First-principles data

When CaMgPd2Ge2 (P-3m1, trigonal) is calculated with WC (remark: doubtful: it includes the strain energy of another functional's geometry), the heat of formation is -0.69 eV per atom.

When BaLa2InN (P4/mmm, tetragonal) is calculated with PBEsol, the Poisson's ratio (Voigt–Reuss–Hill average) is 0.259, the isotropic aggregate VP is 3.943 km/s, the speed of sound (shear waves, polycrystal) is 2.248 km/s and the Debye temperature ΘD from the average sound velocity is 244.9 K.

When InGa3SbAs3 (Pm, monoclinic) is calculated with r2SCAN, the computed electronic band gap is 0.22 eV.

We ran TASK on NiZrO3 (R-3, rhombohedral) and found that its highest spin moment of any atom is 1.705 μ_B.

When BaAg2SiSe4 (I222) is calculated with TM, the harmonic mean of the directional hole effective masses is 0.389 mₑ.

We ran PBEsol on silver aluminum sulfide (AgAlS2) (P3m1, trigonal) and found that its lowest Γ-point phonon frequency excluding acoustic modes (imaginary reported as negative) is 46.61 1/cm.

We ran HSE06 on In5NP4 (R3m) (+3% uniaxial strain along [0001], other dimensions held) and found that its computed electronic band gap is 0.00 eV.

We ran PBEsol0 on BaCaAuAs (F-43m, cubic) (on the lattice of BaCaAuSb) and found that its computed lowest direct bandgap is 1.693 eV.

When Au2Ca2BiSb (P-4m2, tetragonal) is calculated with r²SCAN-L, the atomic volume is 27.0 Å3/atom.

We ran r2SCAN on PoAlGaS4 (I-4, tetragonal) and found that its computed lowest direct bandgap is 2.334 eV.

When VPt (P4/mmm) (+4.5% biaxial strain in the (100) plane) is calculated with PET-OMat-S (machine-learned potential) (remark: without LO-TO splitting), the highest phonon wavenumber at q = 0 (without LO–TO splitting) is 168 1/cm.

We ran HSE06 on gadolinium indate (GdInO3) (R-3c, rhombohedral) and found that its atomic volume is 13.4 Å3/atom. Experimentally, GdInO3 (P63cm) has a volume of 14.27 Å³/atom (273 K, diffraction).

When InHgBi2Sb2 (Pm, monoclinic) is calculated with r²SCAN+SOC, the atomic volume is 30.5 Å3/atom.

When Cd2SrBr6 (P-62m, hexagonal) is calculated with r2SCAN (remark: without LO-TO splitting), the highest phonon wavenumber at q = 0 (without LO–TO splitting) is 160 1/cm.

When ordered W0.8Mo0.2 (C2/m, monoclinic) is calculated with vdW-DF-C09, the DOS within ~0.2 eV of EF is 0.490 states/eV per atom.

We ran HSE06+BSE on α-quartz germanium dioxide (P3_121, trigonal) (-1.6% uniaxial strain along [1-100]) and found that its BSE refractive index at 589 nm is 1.848. Experimentally, unstrained GeO2 (quartz, P3121) has a refractive index of 1.735.